SnFe<sub>2</sub>Ge [Fm-3m] by PBEsol+SOC => density of states within about 0.2 eV of the Fermi level 0.597 states/eV per atom
AlInPd<sub>2</sub> [P6<sub>3</sub>/mmc] by HSE => density of states within about 0.2 eV of the Fermi level 0.265 states/eV per atom
CuNb<sub>2</sub> [P4/nmm], using the Nb<sub>2</sub>Au cell parameters by LDA => density of states within about 0.2 eV of the Fermi level 0.837 states/eV per atom
fct PtCo, uniaxially strained by +2% along [001], zero transverse strain by r²SCAN => density of states within about 0.2 eV of the Fermi level 0.748 states/eV per atom, mean Fermi velocity 4.673 10⁵ m/s, spin polarisation near the Fermi level -60.13 %, largest spin moment on one atom 2.184 μB, energy relative to the unstrained cell 4.985 meV/atom, uniaxial stress, positive in tension 5.704 GPa [experiment: PtCo (P4/mmm): ordered moment 1.7 μB (for Co, on a powder)]
Al<sub>3</sub>CoTa<sub>2</sub> [R-3m] by LDA => density of states within about 0.2 eV of the Fermi level 0.771 states/eV per atom
NiZnP [I4/mmm] by MVS => density of states within about 0.2 eV of the Fermi level 0.203 states/eV per atom
Ti<sub>2</sub>Se [P6<sub>3</sub>/mmc], (0001)-plane biaxial strain: -1.2% by GGA-PBEsol => density of states within about 0.2 eV of the Fermi level 0.558 states/eV per atom, energy relative to the unstrained cell 3.051 meV/atom, mean in-plane stress, positive in tension -2.504 GPa
Hf<sub>2</sub>VS<sub>2</sub>Se<sub>4</sub> [C2] by BEEF-vdW => density of states within about 0.2 eV of the Fermi level 0.402 states/eV per atom, spin polarisation near the Fermi level 89.60 %, largest spin moment on one atom 1.280 μB
Au2AgGa2 [P-3m1] by AM05 => density of states within about 0.2 eV of the Fermi level 0.262 states/eV per atom
Au<sub>3</sub>PdZr<sub>2</sub> [P4mm] by AM05 => density of states within about 0.2 eV of the Fermi level 0.444 states/eV per atom
In<sub>3</sub>AlBa [I4mm] by r2SCAN+rVV10 => density of states within about 0.2 eV of the Fermi level 0.228 states/eV per atom
InCuLaSr [F-43m], using the SrLaAuIn cell parameters by HSE12s => density of states within about 0.2 eV of the Fermi level 0.677 states/eV per atom, mean Fermi velocity 4.194 10⁵ m/s
AlPtRhMn [F-43m], using the MnCoPtAl cell parameters by MS0 => density of states within about 0.2 eV of the Fermi level 0.318 states/eV per atom, mean Fermi velocity 5.927 10⁵ m/s, spin polarisation near the Fermi level 26.46 %, largest spin moment on one atom 3.863 μB
Hf<sub>3</sub>ON [R3m] by r2SCAN+D3(BJ)-ATM => density of states within about 0.2 eV of the Fermi level 0.347 states/eV per atom
Ir<sub>7</sub>Fe [Fm-3m], under 20 GPa pressure by HISS (remark: not the ground state; doubtful) => density of states within about 0.2 eV of the Fermi level 0.542 states/eV per atom
Cu6Al2B [Fm-3m] by TM => density of states within about 0.2 eV of the Fermi level 0.298 states/eV per atom
TaSi<sub>2</sub>C<sub>3</sub> [P3m1] by r²SCAN => density of states within about 0.2 eV of the Fermi level 0.346 states/eV per atom, shear modulus (Hill average) 116.6 GPa, Young's modulus (Hill average) 296.5 GPa, elastic constant C11 437.5 GPa, elastic constant C12 114.6 GPa, elastic constant C13 97.80 GPa
Ir3NiSi2 [P-4m2] by SCAN+rVV10 => density of states within about 0.2 eV of the Fermi level 0.543 states/eV per atom
LaMg2Si2 [I4/mmm] by HSE => density of states within about 0.2 eV of the Fermi level 0.361 states/eV per atom
VNi2Ga [P4/mmm] by GGA-PBEsol => density of states within about 0.2 eV of the Fermi level 0.948 states/eV per atom, mean Fermi velocity 3.138 10⁵ m/s, shear modulus (Hill average) 77.32 GPa, Young's modulus (Hill average) 205.5 GPa, elastic constant C11 287.1 GPa, elastic constant C12 130.2 GPa
AlGd<sub>3</sub>C [Pm-3m] by PBEsol+SOC => density of states within about 0.2 eV of the Fermi level 0.536 states/eV per atom, largest spin moment on one atom 6.785 μB, largest orbital moment on one atom, in size 0.027 μB
WAlO4 [Cmmm] by GGA-PBEsol => density of states within about 0.2 eV of the Fermi level 0.218 states/eV per atom, shear modulus (Hill average) 143.3 GPa, Young's modulus (Hill average) 361.9 GPa, energy relative to the C2/m structure 40.02 meV/atom, Poisson's ratio (Hill average) 0.262, longitudinal speed of sound in a polycrystal 7.626 km/s
SrLaCo2N2 [P-4m2], on the lattice of SrLaRh2N2 by r²SCAN => density of states within about 0.2 eV of the Fermi level 0.364 states/eV per atom, spin polarisation near the Fermi level -94.41 %, largest spin moment on one atom 1.752 μB
Zn<sub>3</sub>Pt<sub>2</sub>Y [Imm2], using the YPt<sub>2</sub>Au<sub>3</sub> cell parameters by LDA => density of states within about 0.2 eV of the Fermi level 0.402 states/eV per atom
Cu<sub>5</sub>As [Cmmm] by HSE => density of states within about 0.2 eV of the Fermi level 0.239 states/eV per atom
Ni<sub>4</sub>Fe [Immm] by HSE => density of states within about 0.2 eV of the Fermi level 0.367 states/eV per atom, spin polarisation near the Fermi level -38.96 %, largest spin moment on one atom 3.369 μB
Ru<sub>2</sub>ZrGe [Fm-3m] by LDA => density of states within about 0.2 eV of the Fermi level 0.083 states/eV per atom
Ba<sub>2</sub>As [I4/mmm], (100)-plane biaxial strain: +1.5% by optB88-vdW => density of states within about 0.2 eV of the Fermi level 0.611 states/eV per atom
epsilon-Ni<sub>3</sub>N, (10-10)-plane biaxial strain: +2.4% by BLYP => density of states within about 0.2 eV of the Fermi level 0.611 states/eV per atom
RuMoNbZr [F-43m] by GGA-PBEsol => density of states within about 0.2 eV of the Fermi level 0.781 states/eV per atom, mean Fermi velocity 4.139 10⁵ m/s, shear modulus (Hill average) 88.09 GPa, Young's modulus (Hill average) 232.2 GPa, elastic constant C11 384.6 GPa, elastic constant C12 126.4 GPa
Ru<sub>3</sub>TaB [Pm-3m] by MS1 => density of states within about 0.2 eV of the Fermi level 0.248 states/eV per atom
HfNb2N [P4/nmm] by LDA (remark: doubtful: the average over energy may be far from the value at the Fermi level itself, and can even change the other way) => density of states within about 0.2 eV of the Fermi level 0.813 states/eV per atom